When the (001) surface of tetragonal LaC2 (I4/mmm) (6.5 Å film) is calculated with GGA-PBEsol, the work function is 4.13 eV.
We ran GGA-PBEsol on a P(Sb)[0] center in In3P2Sb (P3m1) (24-atom cell, μ_i = μ_i(pure element)) and found that its defect formation energy is -0.43 eV.
We ran DFT-LDA on the (11-20) face of Ga2AsBi (P3m1) (6.5 Å slab) and found that its electron affinity is 4.56 eV.
We ran GGA-PBE on the (101) face of CuAl2-type chromium diantimonide (10.8 Å slab) and found that its net moment is 0.75 μB/atom.
When a F(i)[0] center in AgHF2 (silver bifluoride) (R-3m) (supercell of 52 atoms) is calculated with GGA-PBEsol, the net spin moment of the cell is 0.966 μB and the largest spin moment on one atom is 0.083 μB.
When Heusler TiRu2Al (Fm-3m) is calculated with optB88-vdW, the density of states within about 0.2 eV of the Fermi level is 0.867 states/eV per atom and the mean Fermi velocity is 3.443 10⁵ m/s.
Experiment gives CdSnAs2 (I-42d) an electron affinity of 4.9 eV. When the (110) face of chalcopyrite cadmium tin arsenide (I-42d) (6.5 Å slab) is calculated with GGA-PBEsol, the electron affinity is 4.73 eV.
We ran r²SCAN on the (010) face of α-lead fluoride (Pnma) (7.7 Å slab) and found that its mean distance to the nearest neighbour is 2.339 Å, its distance between the film's outermost nuclei is 6.130 Å and its shortest distance between two atoms is 2.274 Å.
When a Si(Ge) center in YAl2Ge2 (P-3m1) (substituted fraction x = 1/12) is calculated with revTPSS (remark: doubtful: it includes the strain energy of another functional's geometry), the substitution energy is 0.13 eV.
We ran GGA-PBE on the (001) face of TaNb2C3 (Immm) (19.0 Å slab) and found that its density of states within about 0.2 eV of the Fermi level is 0.392 states/eV per atom.
Experiment gives GeSe (Pnma) a band gap of 1.0 eV (single crystal, optical absorption). When alpha-germanium selenide is calculated with HSE03, the computed band gap is 1.01 eV.
We ran HSE06@PBE on SiC2 (P-3m1) and found that its computed smallest direct gap is 3.091 eV.
When a Si(Al) center in InAlSb2 (P-4m2) ((001)-oriented, in-plane biaxial strain of -2.25%, 1 of 8 sites doped) is calculated with GGA-PBEsol, the substitution energy is 1.14 eV.
When ThHfPd6 (P63/mmc) is calculated with r²SCAN, the energy of formation is -0.89 eV/atom.
Experiment gives ZnS (cubic, F-43m) an electron affinity of 3.9 eV (298 K). We ran PBE+D3 on the (11-20) face of 15R-zinc sulfide (7.6 Å slab) and found that its electron affinity is 3.26 eV.
We ran GGA-PBEsol on the (100) face of Ga4AlAs5 (I-4) (9.0 Å slab) and found that its ionization energy is 4.88 eV.
When a N(O) center (next to 2 Ti) in HfTiO4 (hafnium titanate) (Pmc2_1) (12.5% N substitution) is calculated with r²SCAN, the net spin moment of the cell is 1 μB and the largest spin moment on one atom is 0.565 μB.
When a Nb(Re) center (12-fold site) in Re3N (Amm2) ((11-20)-oriented, in-plane biaxial strain of +3%, 1 of 24 sites doped) is calculated with PET-OMat-S (machine-learned potential), the substitution energy is 0.44 eV.
When a Pd(Ni) center in C15 HfNi2 (substituted fraction x = 1/16) is calculated with GGA-PBE, the lattice constant a is 6.961 Å, the mean distance from the doped site to its 6 nearest neighbours is 2.529 Å and the change in volume per atom is 1.653 %.
When Cd3Zn2S3Se2 (R3m) is calculated with GGA-PBE (remark: doubtful: it includes the strain energy of another functional's geometry), the energy of formation is -0.65 eV/atom.
When MoSi2-type Hf2Cu is calculated with PET-OMAD-S (machine-learned potential), the energy of formation is -0.16 eV/atom.
When the (11-20) face of IrCo (R-3m) (7.8 Å slab) is calculated with GGA-PBE, the density of states within about 0.2 eV of the Fermi level is 1.406 states/eV per atom, the spin polarisation near the Fermi level is -14.64 % and the largest spin moment on one atom is 1.763 μB.
We ran GGA-PBE on the (111) face of diamond-cubic germanium (Fd-3m) (hydrogen-terminated film, 6.7 Å thick) and found that its distance between the film's outermost nuclei other than H is 4.045 Å and its shortest distance between two atoms other than H is 2.474 Å.
We ran GGA-PBE on the (110) face of InAlN2 (I-42d) (6.7 Å slab) and found that its electron affinity is 4.30 eV.